{"compound": "Ti6Ga2O", "space_group": "Fm-3m", "method": "MACE-MPA-0 (machine-learned potential)", "polycrystalline shear modulus in the Voigt-Reuss-Hill approximation [GPa]": 46.27, "modulus of elasticity (Hill average) [GPa]": 126.1, "c11 [GPa]": 170.2, "c12 [GPa]": 143.7, "c44 [GPa]": 99.41, "Poisson's ratio (Hill)": 0.362}
{"compound": "CoPt2Al4", "space_group": "R-3m", "method": "PET-OMat-S (machine-learned potential)", "polycrystalline shear modulus in the Voigt-Reuss-Hill approximation [GPa]": 77.31, "modulus of elasticity (Hill average) [GPa]": 198.0, "c11 [GPa]": 259.8, "c12 [GPa]": 104.6, "c13 [GPa]": 93.27, "c33 [GPa]": 253.7}
{"compound": "WCo3Al2", "space_group": "P4/mmm", "method": "PET-OMat-S (machine-learned potential)", "polycrystalline shear modulus in the Voigt-Reuss-Hill approximation [GPa]": 120.8, "modulus of elasticity (Hill average) [GPa]": 302.5, "c11 [GPa]": 354.9, "c12 [GPa]": 121.3, "c13 [GPa]": 147.7, "c33 [GPa]": 288.4}
{"compound": "Hf4CoBi2", "space_group": "I4/mcm", "method": "PET-OMat-S (machine-learned potential)", "polycrystalline shear modulus in the Voigt-Reuss-Hill approximation [GPa]": 37.97, "modulus of elasticity (Hill average) [GPa]": 97.95, "c11 [GPa]": 131.1, "c12 [GPa]": 52.07, "c13 [GPa]": 48.68, "c33 [GPa]": 138.6}
{"compound": "Sr3Ga3Si2SbO14", "space_group": "P321", "method": "DFT-PBEsol", "polycrystalline shear modulus in the Voigt-Reuss-Hill approximation [GPa]": 45.81, "modulus of elasticity (Hill average) [GPa]": 120.1, "c11 [GPa]": 152.1, "c12 [GPa]": 73.97}
{"compound": "Fe4Pt5Pd", "space_group": "P4/mmm", "method": "EAM (force field)", "polycrystalline shear modulus in the Voigt-Reuss-Hill approximation [GPa]": 56.63, "modulus of elasticity (Hill average) [GPa]": 156.4, "c11 [GPa]": 340.7, "c12 [GPa]": 162.2, "c13 [GPa]": 202.1, "c33 [GPa]": 213.9}
{"compound": "Sc6Sb3AsSe2", "space_group": "C2/m", "method": "PET-OMat-S (machine-learned potential)", "polycrystalline shear modulus in the Voigt-Reuss-Hill approximation [GPa]": 40.42, "modulus of elasticity (Hill average) [GPa]": 102.3, "Poisson's ratio (Hill)": 0.266, "longitudinal acoustic velocity (polycrystalline average) [km/s]": 4.923, "shear sound speed (polycrystalline) [km/s]": 2.782, "elastic-constant Debye temperature TD [K]": 323.9}
{"compound": "Y2Ni2Te", "space_group": "P-6m2", "method": "SevenNet-0 (machine-learned potential)", "polycrystalline shear modulus in the Voigt-Reuss-Hill approximation [GPa]": 25.48, "modulus of elasticity (Hill average) [GPa]": 67.71, "c11 [GPa]": 93.07, "c12 [GPa]": 56.74, "c13 [GPa]": 44.80, "c33 [GPa]": 114.8}
{"compound": "Fe2Al", "space_group": "I4/mmm", "method": "PET-OMat-S (machine-learned potential)", "polycrystalline shear modulus in the Voigt-Reuss-Hill approximation [GPa]": 72.89, "modulus of elasticity (Hill average) [GPa]": 181.4, "c11 [GPa]": 153.1, "c12 [GPa]": 75.45, "c13 [GPa]": 108.5, "c33 [GPa]": 210.0}
{"compound": "Ba2MgF6", "space_group": "I4/mmm", "method": "SevenNet-0 (machine-learned potential)", "polycrystalline shear modulus in the Voigt-Reuss-Hill approximation [GPa]": 29.78, "modulus of elasticity (Hill average) [GPa]": 75.82, "c11 [GPa]": 108.8, "c12 [GPa]": 26.30, "c13 [GPa]": 37.89, "c33 [GPa]": 81.07}
{"compound": "Nb10PtAu", "space_group": "P-1", "method": "SevenNet-0 (machine-learned potential)", "polycrystalline shear modulus in the Voigt-Reuss-Hill approximation [GPa]": 13.54, "modulus of elasticity (Hill average) [GPa]": 39.63, "largest normal-mode wavenumber at the simulation cell's Brillouin-zone center [1/cm]": 172.6, "enthalpy of mixing ΔH_mix from the C2/m end members Nb5Pt and Nb5Au [meV atom⁻¹]": 2.487, "Poisson's ratio (Hill)": 0.464, "longitudinal acoustic velocity (polycrystalline average) [km/s]": 4.447}
{"compound": "Ni7Cu2", "space_group": "P-31m", "method": "SevenNet-l3i5 (machine-learned potential)", "polycrystalline shear modulus in the Voigt-Reuss-Hill approximation [GPa]": 70.46, "modulus of elasticity (Hill average) [GPa]": 188.5, "c11 [GPa]": 329.1, "c12 [GPa]": 155.9, "c13 [GPa]": 114.4, "c33 [GPa]": 319.1}
{"compound": "Zn3Al2Si3N8", "space_group": "Pm", "method": "PET-MAD-S 1.6 (machine-learned potential)", "polycrystalline shear modulus in the Voigt-Reuss-Hill approximation [GPa]": 88.42, "modulus of elasticity (Hill average) [GPa]": 226.4, "Poisson's ratio (Hill)": 0.280}
{"compound": "Rb2PdBrCl2I", "space_group": "Amm2", "method": "PET-MAD-S 1.6+D3(BJ) (machine-learned potential)", "polycrystalline shear modulus in the Voigt-Reuss-Hill approximation [GPa]": 8.74, "modulus of elasticity (Hill average) [GPa]": 21.55, "largest normal-mode wavenumber at the simulation cell's Brillouin-zone center [1/cm]": 313.8, "enthalpy of mixing ΔH_mix from the Amm2 end members Rb2PdCl3I and Rb2PdBr3I [meV atom⁻¹]": -4.702, "Poisson's ratio (Hill)": 0.233, "longitudinal acoustic velocity (polycrystalline average) [km/s]": 2.555}
{"compound": "PtNi2Cu3", "space_group": "P3m1", "method": "MACE-MPA-0 (machine-learned potential)", "polycrystalline shear modulus in the Voigt-Reuss-Hill approximation [GPa]": 66.30, "modulus of elasticity (Hill average) [GPa]": 175.6, "c11 [GPa]": 293.5, "c12 [GPa]": 128.5, "c13 [GPa]": 96.65, "c33 [GPa]": 269.3}
{"compound": "Ti6Ni7", "space_group": "R-3m", "method": "MEAM (force field)", "polycrystalline shear modulus in the Voigt-Reuss-Hill approximation [GPa]": 62.95, "modulus of elasticity (Hill average) [GPa]": 164.8, "c11 [GPa]": 247.0, "c12 [GPa]": 104.8, "c13 [GPa]": 89.77, "c33 [GPa]": 231.0}
{"compound": "mercuric selenide", "space_group": "Cmc21", "method": "MACE-MPA-0 (machine-learned potential)", "polycrystalline shear modulus in the Voigt-Reuss-Hill approximation [GPa]": 12.58, "modulus of elasticity (Hill average) [GPa]": 34.14, "Poisson's ratio (Hill)": 0.357, "longitudinal acoustic velocity (polycrystalline average) [km/s]": 2.753, "shear sound speed (polycrystalline) [km/s]": 1.298, "elastic-constant Debye temperature TD [K]": 138.3, "experimental value": "HgSe (F-43m): shear modulus 14.8 GPa (isotropic average of measured elastic constants), Poisson's ratio 0.361 (isotropic average of measured elastic constants), Debye temperature 151 K"}
{"compound": "Zn4InPbSi2As8", "space_group": "Amm2", "method": "PET-OMat-S (machine-learned potential)", "polycrystalline shear modulus in the Voigt-Reuss-Hill approximation [GPa]": 27.55, "modulus of elasticity (Hill average) [GPa]": 71.27, "largest normal-mode wavenumber at the simulation cell's Brillouin-zone center [1/cm]": 382.2, "enthalpy of mixing ΔH_mix from the I-42m end members Zn2InSiAs4 and Zn2PbSiAs4 [meV atom⁻¹]": -4.579, "Poisson's ratio (Hill)": 0.293, "longitudinal acoustic velocity (polycrystalline average) [km/s]": 4.228}
{"compound": "Fe5Sn", "space_group": "P-3m1", "method": "PET-OMat-S (machine-learned potential)", "polycrystalline shear modulus in the Voigt-Reuss-Hill approximation [GPa]": 51.24, "modulus of elasticity (Hill average) [GPa]": 134.8, "c11 [GPa]": 227.2, "c12 [GPa]": 86.28, "c13 [GPa]": 60.32, "c33 [GPa]": 230.3}
{"compound": "BaIn4Bi2", "space_group": "P42/mnm", "method": "PET-MAD-S 1.6 (machine-learned potential)", "polycrystalline shear modulus in the Voigt-Reuss-Hill approximation [GPa]": 4.12, "modulus of elasticity (Hill average) [GPa]": 11.83, "c11 [GPa]": 34.62, "c12 [GPa]": 28.03, "c13 [GPa]": 26.52, "c33 [GPa]": 43.71}
{"compound": "In2GeSTe2", "space_group": "P3m1", "method": "PET-OMAD-S (machine-learned potential)", "polycrystalline shear modulus in the Voigt-Reuss-Hill approximation [GPa]": 18.50, "modulus of elasticity (Hill average) [GPa]": 49.61, "c11 [GPa]": 79.66, "c12 [GPa]": 39.77, "c13 [GPa]": 43.19, "c33 [GPa]": 60.13}
{"compound": "Ag2PbBr4", "space_group": "C2/m", "method": "MACE-MPA-0 (machine-learned potential)", "remark": "doubtful: the cell is unstable against strain in DFT", "polycrystalline shear modulus in the Voigt-Reuss-Hill approximation [GPa]": 4.82, "modulus of elasticity (Hill average) [GPa]": 12.95, "Poisson's ratio (Hill)": 0.344, "longitudinal acoustic velocity (polycrystalline average) [km/s]": 2.011, "shear sound speed (polycrystalline) [km/s]": 0.981, "elastic-constant Debye temperature TD [K]": 100.1}
{"compound": "MgGa2Te4", "space_group": "R-3m", "method": "rVV10", "polycrystalline shear modulus in the Voigt-Reuss-Hill approximation [GPa]": 13.34, "modulus of elasticity (Hill average) [GPa]": 34.70, "c11 [GPa]": 54.65, "c12 [GPa]": 27.16, "c13 [GPa]": 12.93, "c33 [GPa]": 49.29}
{"compound": "hafnium trisulfide", "space_group": "P21/m", "method": "PET-MAD-S 1.6+D3(BJ) (machine-learned potential)", "polycrystalline shear modulus in the Voigt-Reuss-Hill approximation [GPa]": 27.46, "modulus of elasticity (Hill average) [GPa]": 66.97, "Poisson's ratio (Hill)": 0.220}